Calculated properties

B19 IrW | DFT (r2SCAN) | heat of formation -0.30 eV atom⁻¹
HfTiWAl2Ga in Cm, 1 + 1 superlattice | DFT (r2SCAN) | V/N 16.6 Å³/atom
HfTaMn2 in P4/mmm | DFT-PBEsol | V/N 14.4 Å³/atom
TiWTa2 in P4/mmm, #123 | DFT-PBEsol | density of states N(E) averaged over approximately EF ± 0.4 eV 1.331 states/eV per atom | isotropic shear modulus μ (Hill approximation) 46.17 GPa | polycrystalline Young's modulus (Hill) 128.3 GPa | elastic tensor component C11 280.1 GPa | elastic tensor component C12 165.1 GPa | elastic tensor component C13 152.7 GPa
LiNaB2C2 in P-3m1, #164, (1,1) superlattice | DFT-PBEsol (remark: doubtful) | directionally averaged hole effective mass (harmonic mean) 0.586 m₀
ZnCo4Hf in F-43m, #216 | SevenNet-l3i5 (machine-learned potential) | isotropic shear modulus μ (Hill approximation) 60.53 GPa | polycrystalline Young's modulus (Hill) 163.5 GPa | elastic tensor component C11 248.5 GPa | elastic tensor component C12 148.6 GPa | elastic tensor component C44 68.81 GPa | maximum phonon frequency at Γ (simulation cell) 339.7 cm⁻¹
SrNa2SeS in P3m1, #156, (1,1) superlattice | SCAN0 | theoretical band gap 4.56 eV
Zr2SiGe in Pmc21, #26, (1,1) superlattice | DFT (r2SCAN) | heat of formation -0.92 eV atom⁻¹
VHf4 in C2/m, #12 | MACE-MPA-0 (machine-learned potential) | V/N 20.6 Å³/atom
CoTi4 in I4/m, #87 | DFT (r2SCAN) | density of states N(E) averaged over approximately EF ± 0.4 eV 1.211 states/eV per atom
BiInMnZr6 in P-6, #174 | PBEsol+DMFT | largest long-lived d-shell local moment in the paramagnetic state 0.497 μB | max. instantaneous d moment 2.075 μB | quasiparticle mass enhancement factor m*/mb 1.102
Rh2Ti in C2/m, #12 | DFT-PBEsol | density of states N(E) averaged over approximately EF ± 0.4 eV 0.742 states/eV per atom
CoRhPtW in Pma2, #28, (2,2) superlattice | optPBE-vdW | density of states N(E) averaged over approximately EF ± 0.4 eV 0.828 states/eV per atom | DOS spin polarization near EF -9.95 % | highest spin moment of any atom 0.869 μB
ZnEuGe in P63/mmc, #194 | DFT (r2SCAN) | density of states N(E) averaged over approximately EF ± 0.4 eV 2.095 states/eV per atom | DOS spin polarization near EF 96.16 % | highest spin moment of any atom 6.486 μB
ZrTiSi2O8 in Pmma, 2 + 2 superlattice | DFT-PBEsol | electron band mass 2.79 m₀
Hf2Zr2C2SeS in P-6m2, 3 + 3 superlattice | PET-OMAD-S (machine-learned potential) | V/N 15.2 Å³/atom
Pt6FeCr in Pmma, #51, (2,2) superlattice | WC (remark: doubtful: it includes the strain energy of another functional's geometry) | heat of formation -0.23 eV atom⁻¹
VSeS in P-3m1, #164, (4,4) superlattice | MS1 | density of states N(E) averaged over approximately EF ± 0.4 eV 0.490 states/eV per atom | DOS spin polarization near EF 59.51 % | highest spin moment of any atom 1.225 μB
NiPt2 in I4/mmm, #139 | WC | magnetization M 0.45 μB/atom
MnSnNi6 in P4/mmm, 1 + 1 superlattice | DFT (LDA) | density of states N(E) averaged over approximately EF ± 0.4 eV 1.085 states/eV per atom | DOS spin polarization near EF 22.75 % | highest spin moment of any atom 2.663 μB | spin-orbit-induced magnetic anisotropy energy (positive for an easy axis) 0.017 meV per atom | uniaxial magnetocrystalline anisotropy constant Ku (positive for easy axis) 0.243 MJ/m³ | orbital moment m_orb of the most strongly magnetic element 0.035 μB
AgPdBaSb2 in P4/nmm, #129 | PET-MAD-S 1.6 (machine-learned potential) | elastic tensor component C44 31.46 GPa | Poisson's ratio νH in the Hill approximation 0.318 | aggregate compressional wave velocity VP 3.592 km s⁻¹ | polycrystalline transverse sound velocity 1.854 km s⁻¹ | Debye temperature derived from elastic moduli 209.6 K
AgRhCo in Pmm2 | PET-OMat-S (machine-learned potential) | isotropic shear modulus μ (Hill approximation) 50.77 GPa | polycrystalline Young's modulus (Hill) 133.8 GPa | maximum phonon frequency at Γ (simulation cell) 228.4 cm⁻¹ | Poisson's ratio νH in the Hill approximation 0.318 | aggregate compressional wave velocity VP 4.308 km s⁻¹ | polycrystalline transverse sound velocity 2.227 km s⁻¹
Zr2Si in I4/mcm | DFT (r2SCAN) | density of states N(E) averaged over approximately EF ± 0.4 eV 0.523 states/eV per atom
Al2Ni2Pd2TiHf in P-4m2, #115, (1,1) superlattice | MACE-MPA-0 (machine-learned potential) | bulk modulus B0 146 GPa
Zn2SiGeP2Sb2 in P1, #1, (2,2) superlattice | MS0 (remark: doubtful: it includes the strain energy of another functional's geometry) | heat of formation -0.08 eV atom⁻¹
Fe2Co2PtNi in P6mm, 1 + 1 superlattice | DFT-PBEsol | density of states N(E) averaged over approximately EF ± 0.4 eV 1.091 states/eV per atom | DOS spin polarization near EF -25.88 % | highest spin moment of any atom 2.305 μB | orbital moment m_orb of the most strongly magnetic element 0.041 μB
Al2PdNiTc2Ti2 in P-4m2, #115, (1,1) superlattice | hybrid DFT (HSE06) (remark: doubtful: the average over energy may be far from the value at the Fermi level itself, and can even change the other way) | density of states N(E) averaged over approximately EF ± 0.4 eV 0.099 states/eV per atom
BiTeSe in C2/m, #12 | DFT-PBEsol | bulk modulus B0 29 GPa
TiNb in P-3m1, 2 + 2 superlattice | MS-B86bl | V/N 17.9 Å³/atom
IrGaV6 in Pm-3, #200, (1,1) superlattice | DFT-PBEsol | density of states N(E) averaged over approximately EF ± 0.4 eV 0.979 states/eV per atom
PtTe in P63/mmc, #194 | DFT (r2SCAN) | unit cell dimension a 4.239 Å | c-axis length 5.630 Å | density ρ 12.23 g cm⁻³ | ⟨dNN⟩ 2.819 Å | average distance between Pt and its 8 nearest neighbours 2.821 Å [lab value: a = 4.111, c = 5.446 Å (diffraction)]
ZnMgSi in P42/mmc, #131, (1,1) superlattice | DFT (r2SCAN) | V/N 18.9 Å³/atom